DFT results

InGaSSe (space group P-3m1), neutral In-on-Ga antisite, 32-atom cell
functional: PBE0@PBE
calculated widest gap near the Fermi level: 2.085 eV
calculated gap between filled and empty levels: 2.085 eV

ordered Mo0.75W0.25S2 (space group Imm2)
functional: DFT-LDA
calculated widest gap near the Fermi level: 0.850 eV
calculated gap between filled and empty levels: 0.850 eV

perovskite barium metastannate, potassium atom occupying a barium lattice site, 25% K
functional: revTPSS
remark: doubtful: the moment doesn't fit the electron count, so bands are partly filled on this k-mesh
calculated widest gap near the Fermi level: 0.912 eV
calculated gap between filled and empty levels: 0.000 eV
expt.: undoped BaSnO3 (cubic perovskite, Pm-3m): band gap 2.95 eV (single crystal, optical transmission)

InAl3O6 (space group R3), Cd substituting for In, 1 in 4
functional: GGA-PBEsol
calculated widest gap near the Fermi level: 3.443 eV
calculated gap between filled and empty levels: 0.000 eV